1. Ba3 Cl1 O10 P3 [Pca21]: revPBE+D3 average volume per atom 16.8 Å³/atom; vs experiment: volume = 16.64 Å³/atom (293 K, diffraction)
2. Au2 Sc1 [I4/mmm], using the r²SCAN-relaxed structure: RPA atomization energy per atom 4.33 eV/atom
3. Br2 Hg3 Se2 [C2/m], based on the r²SCAN-rVV10 crystal structure: mBJ calculated direct gap Eg^dir 2.49 eV; vs experiment: band gap = 2.22 eV (direct)
4. Cs2Ba3(P2O7)2 [P212121]: HSE06 formation energy -2.74 eV/atom